Computed values

| Crystal | Symmetry | System | Method | Remark | Result | lab value |
|---|---|---|---|---|---|---|
| B2 CoAl | Pm-3m | +2.25% biaxial strain in the (111) plane, other dimensions held | DFT (PBEsol) | - | resistivity from phonons at 300 K (in the basal plane) 4.464 μΩ cm; resistivity from phonons at 300 K (along c) 4.318 μΩ cm; electron-phonon coupling constant λ 0.069; electrons' mean free path at 300 K 55.90 nm | unstrained CoAl (Pm-3m): resistivity = 14 μΩ cm (295 K); unstrained CoAl (Pm-3m): resistivity = 16.6 μΩ cm |
| B2 MgLa | Pm-3m | +2% uniaxial strain along [001] | DFT (r2SCAN) | - | resistivity from phonons at 300 K (in the basal plane) 63.27 μΩ cm; resistivity from phonons at 300 K (along c) 58.69 μΩ cm; electrons' mean free path at 300 K 2.851 nm | - |
| B1 ScS | - | uniaxial [001] strain of +1.6% | DFT (r2SCAN) | doubtful | resistivity from phonons at 300 K (in the basal plane) 37.57 μΩ cm | unstrained ScS (Fm-3m): resistivity = 20 μΩ cm (300 K) |
| hcp Na | - | - | DFT (PBEsol) | - | resistivity from phonons at 300 K (in the basal plane) 3.411 μΩ cm; resistivity from phonons at 300 K (along c) 3.639 μΩ cm; electron-phonon coupling constant λ 0.185; electrons' mean free path at 300 K 40.09 nm | Na (Im-3m): resistivity = 4.2 μΩ cm (273 K, printed as conductivity), electron–phonon coupling constant = 0.16 (recommended thermodynamic lambda); Na (bcc, Im-3m): resistivity = 4.6 μΩ cm (293 K) |